Calculated properties

DFT (PBEsol) gives Mg₄TeSe₃ (Cm, monoclinic) a static dielectric constant of 7.6.
Measurements on CdS (wurtzite, P63mc) find a static permittivity of 9.12 (one of two listed values). DFT (PBEsol) predicts that zinc-blende CdS (F-43m) (remark: doubtful) has a static dielectric constant of 9.9.
DFT (PBEsol) gives In2ScN3 (P-3m1) (remark: doubtful) a static dielectric constant of 39.8.
In experiments on CsCl (Pm-3m) at ambient pressure, the static permittivity is 7.2. DFT (LDA) gives α-cesium chloride (Pm3̄m, cubic) (pressure: 6 GPa) a static dielectric constant of 6.0.
Measurements on GaP (F-43m) find a static permittivity of 11.1 (zincblende, 298 K). DFT (PBEsol) gives zinc-blende GaP (F-43m) a static dielectric constant of 12.8.
DFT (PBEsol) gives half-Heusler TiCoSb (F-43m) a static dielectric constant of 30.5.
DFT (PBEsol) gives boron thiophosphate (I4̄, tetragonal) a static dielectric constant of 8.4.
PBE+D3 gives CuAu-ordered GaAlAs₂ (P4̄m2, tetragonal) (remark: doubtful) a static dielectric constant of 13.6.
DFT (PBEsol) predicts that ScIn2AlN4 (Cmmm) (remark: doubtful) has a static dielectric constant of 83.0.